Benchmark for CeZnB5O10 (P21/c)

Volume
- lab: 9.29 Å³/atom (diffraction)
- calculated, r2SCAN+U: 9.29 Å³/atom